DFT results

BiSb3Se3Te3 (space group No. 6), atomically thin sheet, 3-layer-thick film; PBE+D3 (remark: doubtful); electron affinity 4.2 eV
BiSbSe3 (space group No. 160), atomically thin sheet, 2-layer-thick film; r2SCAN+D3(BJ) (remark: doubtful); electron affinity 4.9 eV
cadmium tin phosphide chalcopyrite, (1 1 0) slab, 4.2-Å-thick slab; PBEsol; electron affinity 4.2 eV; vs observed: CdSnP2 (chalcopyrite, I-42d): electron affinity = 4.41 eV
Si2GeSn (space group No. 51), (1 0 0) slab, hydrogen-terminated film, 8.0 Å thick; PBE; electron affinity 3.8 eV
Mg6SiGe2 (space group No. 71), (0 0 1) slab, 20.2-Å-thick slab; HSE06@PBE (remark: doubtful: the step to a band edge, which was taken from another method's bands, may not hold here); electron affinity 3.5 eV
SiS2, (110) film, about 10 Å thick, with O for the outermost S; HSE06@PBE; electron affinity 4.0 eV
hexagonal diamond tin (space group No. 194), (10-10) slab, hydrogen-terminated film, 4.0 Å thick; PBEsol; electron affinity 3.6 eV
monoclinic zirconia, (0 0 1) slab, 10.6-Å-thick slab; HSE06 (remark: doubtful: a label or description may not fit the structure that was computed); electron affinity 2.7 eV; vs observed: ZrO2 (phase not stated): electron affinity = 2.07 eV
α-SnSe (space group Pnma), sheet, 2 layers; PBE0@PBE; electron affinity 3.0 eV; vs observed: SnSe (orthorhombic (GeS-type, Pnma)): electron affinity = 4.03 eV ((100) face, photoemission plus optical absorption)
NiNbO4 (space group P2/c), (001) surface, 5.0 Å film; HSE06 (remark: doubtful: this k-mesh is coarse for a metal); electron affinity 6.1 eV
α-cristobalite-like carbon dioxide, (0 0 1) slab, 7.0-Å-thick slab; HSE06; electron affinity 3.0 eV
In2SeS (space group P63mc), sheet, 3 layers; LDA (remark: doubtful); electron affinity 4.9 eV
GaAl2As3, (100) surface slab, ~8 Å thick ({110} of the parent cubic lattice); revPBE; electron affinity 4.0 eV
InGa2P2As, (100) surface slab, slab thickness of about 8 Å, indexed in the ordered cell, As atoms nearest the surface replaced with Sb; SCAN; electron affinity 3.8 eV
Cu2InAlO4 (space group No. 164), (10-10) slab, 10.6-Å-thick slab; PBE+D3(BJ); electron affinity 4.4 eV
AlH3 (space group Pnnm), (010) surface, 7.4 Å film; PBE; electron affinity 4.0 eV
Sn2SSe (space group No. 166), (11-20) slab, 4.1-Å-thick slab; optB86b-vdW; electron affinity 3.7 eV
Ge2SSe (space group No. 11), atomically thin sheet, 1-layer slab; LDA; electron affinity 3.7 eV
MoTe2, neutral Te vacancy in a sheet, 36-atom cell; PBEsol; electron affinity 4.1 eV
HgCd2S2Se (space group P3m1), (11-20) surface, 6.3 Å film; PBEsol; electron affinity 4.3 eV
In2NP (space group P3m1), (11-20) surface, 5.7 Å film; PBEsol; electron affinity 4.6 eV
SnGeSSe3 (space group No. 8), atomically thin sheet, 4-layer-thick film; r2SCAN+D3(BJ) (remark: doubtful); electron affinity 5.9 eV
GeSb2Se4 (space group No. 166), (11-20) slab, 3.9-Å-thick slab; PBEsol; electron affinity 4.1 eV
CuPt-ordered GaAlAs2 (space group R3m), (11-20) surface, 8.0 Å film; PBEsol; electron affinity 4.2 eV